DFT results

We ran M06-2X on CdK4As2 (space group R-3m) (using the K4CdP2 cell parameters) and found that its theoretical direct band gap is 3.031 eV.
We ran r²SCANh on In2Ga2AlP5 (space group Imm2) and found that its theoretical direct band gap is 2.439 eV.
We ran HSE06 on PbPdF6 (space group R-3m) and found that its theoretical direct band gap is 3.784 eV.
We ran LDA on ZrCa2O4 (space group Pbam) and found that its theoretical direct band gap is 3.718 eV.
We ran PBEsol on AlYO3 (space group R-3c) and found that its theoretical direct band gap is 5.082 eV.
We ran HSE06+D3(BJ) on CdAsSe3 (space group R-3) and found that its theoretical direct band gap is 2.010 eV and its harmonic mean of the directional hole effective masses is 0.612 m_e.
When InSc2Lu2N5 (space group R3m) is calculated with HSE06, the theoretical direct band gap is 2.318 eV.
When AlInN2 (space group P3m1) is calculated with r²SCAN0, the theoretical direct band gap is 3.098 eV. Experiment gives Al0.5In0.5N (alloy, wurtzite, P63mc) an optical gap of 2.56 eV (film, sputtered on sapphire, degenerate n-type 10^20-10^21 cm-3, Burstein-Moss shifted).
When Be2STe (space group I-42d) (biaxially strained by +2.4% in the (001) plane) is calculated with DD-RSH-CAM, the theoretical direct band gap is 3.071 eV.
We ran HSE06 on Zn2MgO3 (space group I-4m2) and found that its theoretical direct band gap is 3.173 eV. Measurements on Zn2MgO3 (alloy, P63mc) find a band gap of 3.99 eV (film, optical transmission).
We ran LDA on HP1-SiS2 (space group P2_1/c) and found that its theoretical direct band gap is 2.802 eV.
When TaGaBa2O6 (space group Fm-3m) is calculated with evGW@r²SCAN, the theoretical direct band gap is 6.276 eV.